Simulation summary

## Mn5Te4 in I4/m, no spin
r²SCAN results
unit cell dimension a: 9.274 Å
cell length c: 3.759 Å
crystal density: 8.064 g/cm3
mean nearest-neighbour distance: 2.523 Å

## trigonal Zr4S5Se2Te in P3m1, under 6 GPa pressure
r²SCAN+D3(BJ) results
unit cell dimension a: 3.556 Å
cell length c: 23.54 Å
crystal density: 5.221 g/cm3
mean nearest-neighbour distance: 2.601 Å
shortest Se–neighbor distance in the first coordination shell: 2.652 Å
maximum distance from Se to its first-shell neighbors: 2.655 Å

## monoclinic C8H18N2O4 in C2/m, under 1.5 GPa pressure
r²SCAN+D3(BJ) results
unit cell dimension a: 13.29 Å
cell length c: 5.620 Å
crystal density: 1.454 g/cm3
mean nearest-neighbour distance: 1.116 Å
shortest H–neighbor distance in the first coordination shell: 1.059 Å
maximum distance from H to its first-shell neighbors: 1.091 Å
measured: C8H18N2O4 (C2/m): a = 13.17, b = 7.182, c = 5.798 Å (single crystal, 298 K, single-crystal X-ray diffraction, on the paper's own axes)

## hexagonal CaAs in P-62m
r²SCAN results
unit cell dimension a: 7.871 Å
cell length c: 5.926 Å
crystal density: 3.604 g/cm3
mean nearest-neighbour distance: 2.773 Å
d_min(Ca–any atom): 2.986 Å
measured: a = 7.858, c = 5.921 Å (diffraction)